Calculated properties

Compound & Symmetry & Case & measured & Theory & Remark & Result \\
\hline
Y3RhSi3 & P-1 & Bi substituting for Si (next to 1 Rh, 1 Si and 7 Y), 1 in 12 & - & r2SCAN & - & energy of substitution 0.61 eV \\
monoclinic Y6Sb5Se & C2/m, No. 12 & (010)-oriented surface, 19.2-Å-thick slab & - & r²SCAN+SOC & doubtful: it includes the strain energy of another functional's geometry & specific surface energy 1.16 J/m2 \\
SnSi2Ge3 & Cmc21 & - & - & r2SCAN & - & enthalpy of formation 0.08 eV/atom \\
BaYIn2 & P4/mmm & Ca substituting for Ba, 1 in 8 & - & r²SCAN+SOC & - & energy of substitution 0.33 eV \\
tetragonal MnPtCu2 & I4/mmm, No. 139 & - & - & r²SCAN+rVV10 & - & mean density of states in a window of roughly ±0.2 eV centred on EF 0.341 states/eV per atom; average vF 7.024 10⁵ m/s; spin polarisation near the Fermi level -20.62 %; largest atomic spin magnetic moment 4.069 μB \\
rhombohedral ordered Cd0.75Zn0.25S & R3m, No. 160 & (11-20)-oriented surface, 4.0-Å-thick slab & - & r2SCAN & - & EA 3.65 eV \\
HfTiSi & P4/nmm & (101) surface, 9.9 Å film & - & WC & - & mean density of states in a window of roughly ±0.2 eV centred on EF 1.214 states/eV per atom \\
CsCl-type AgCd & - & (110)-oriented surface, 11.7-Å-thick slab & - & PBEsol & doubtful: the cells may differ in a second way, such as a distortion that only some of them made, so their differences needn't come from the stated change & workfunction 4.55 eV \\
tetragonal Fe4Pt5 & I4/mmm, No. 139 & - & - & EAM (force field) & - & bulk modulus B 220 GPa \\
Y3C2 & R-3m & (11-20) surface, 3.6 Å film & - & PBEsol & - & workfunction 2.09 eV \\
monoclinic La3Au2Si4 & C2/m, No. 12 & (010)-oriented surface, 8.5-Å-thick slab & - & optB88-vdW & - & mean density of states in a window of roughly ±0.2 eV centred on EF 0.509 states/eV per atom \\
tetragonal ordered Sn0.5Ge0.5Se2 & P-42c, No. 112 & - & - & r2SCAN & - & atomic volume 29.5 Å^3/atom \\
Zr3CoRh2Cu3Si6 & F222 & - & - & LDA & - & mean density of states in a window of roughly ±0.4 eV centred on EF 0.554 states/eV per atom \\
rock-salt InAs & - & Bi replacing As (Bi_{As}), 1 out of 16 & - & r²SCAN+SOC & doubtful: it includes the strain energy of another functional's geometry & energy of substitution 0.43 eV \\
orthorhombic Nb8Ir & Fmmm, No. 69 & (010)-oriented surface, 9.7-Å-thick slab & - & r²SCAN+SOC & - & workfunction 3.91 eV \\
hexagonal Ba3Sr3As4P2 & P-62m, No. 189 & neutral antisite As on the P sublattice (As_{P}), pure-element reservoirs, 36-atom supercell & - & PBEsol & - & ΔEf -0.02 eV \\
monoclinic NiAg2CuIr3 & Cm, No. 8 & - & - & r2SCAN & - & mean density of states in a window of roughly ±0.4 eV centred on EF 0.981 states/eV per atom; mixing energy relative to NiAg2Cu4 and NiAg2Ir4 in the Cm structure 26.30 meV/atom \\
wurtzite BP & - & (10-10)-oriented surface, 16.5-Å-thick slab & - & LDA & doubtful: it includes the strain energy of another functional's geometry & specific surface energy 1.78 J/m2 \\
MgSn4ZnO6 & - & 2D sheet & - & vdW-DF2 & doubtful & EA 3.15 eV \\
cubic Rh6Al2B & Fm-3m, No. 225 & Sn replacing Al (Sn_{Al}), 1 out of 8 & - & HSE06 & - & mean density of states in a window of roughly ±0.4 eV centred on EF 0.448 states/eV per atom \\
tetragonal CeIr2Sn2 & P4/nmm, No. 129 & - & - & SOGGA & - & calculated VBM–CBM gap 0.00 eV \\
chalcopyrite ZnSiAs2 & - & - & - & HSE06 & - & atomic volume 21.6 Å^3/atom \\
beta-cristobalite SiO2 & I-42d, No. 122 & - & SiO2 (phase not stated): band gap 9.0 eV (300 K) & r2SCAN & - & calculated maximum gap around the Fermi energy 6.553 eV; calculated E_gap (HOMO-LUMO) 6.553 eV \\
trigonal Hf3NbS8 & P-3m1, No. 164 & As replacing S (As_{S}) (site 3 of 4), 1 out of 24 & - & r2SCAN & doubtful: it includes the strain energy of another functional's geometry & energy of substitution 3.11 eV \\
BaPdSn3 & - & (100) film, about 10 Å thick, with Ni for the outermost Pd & - & HISS+SOC & - & workfunction 3.86 eV \\
orthorhombic Ga5AlN6 & C222, No. 21 & neutral N self-interstitial (N_{i}), 24 atoms/cell & - & HSE06 & doubtful & calculated maximum gap around the Fermi energy 2.027 eV \\
orthorhombic Sr2SnO4 & Cmce, No. 64 & Te replacing Sn (Te_{Sn}), 1 out of 4 & undoped Sr2SnO4 (Cmce): optical gap 4.6 eV (roughly, at an unstated temperature, by optical absorption) & HSE06 & - & calculated maximum gap around the Fermi energy 3.190 eV; calculated E_gap (HOMO-LUMO) 3.190 eV \\
tetragonal Mn5Te4 & I4/m, No. 87 & - & - & PBEsol & - & mean density of states in a window of roughly ±0.4 eV centred on EF 0.874 states/eV per atom; spin polarisation near the Fermi level 32.47 %; largest atomic spin magnetic moment 2.088 μB \\
LaZrPd2Sb2 & - & (11-20)-oriented film, ~9 Å thick, indexed on the ordered crystal's axes, outermost La replaced by Lu & - & HSE06 & - & workfunction 4.15 eV \\
Ta2NbSbO10 & Pm & - & - & PBEsol & - & atomic volume 16.5 Å^3/atom \\
Y2Sc3InN6 & P2/m & C substituting for N (next to 4 Sc and 2 Y), 1 in 12 & - & r²SCAN+D3(BJ) & - & energy of substitution 4.12 eV \\
trigonal Sc6Sn2S & P-3m1, No. 164 & - & - & SOGGA & - & atomic volume 21.1 Å^3/atom \\